Calculated properties

compound	space group	method	average volume per atom [Å³/atom]	observed
RhSb3	Im-3, cubic	vdW-DF-cx	24.9	volume 24.59 Å³/atom (diffraction)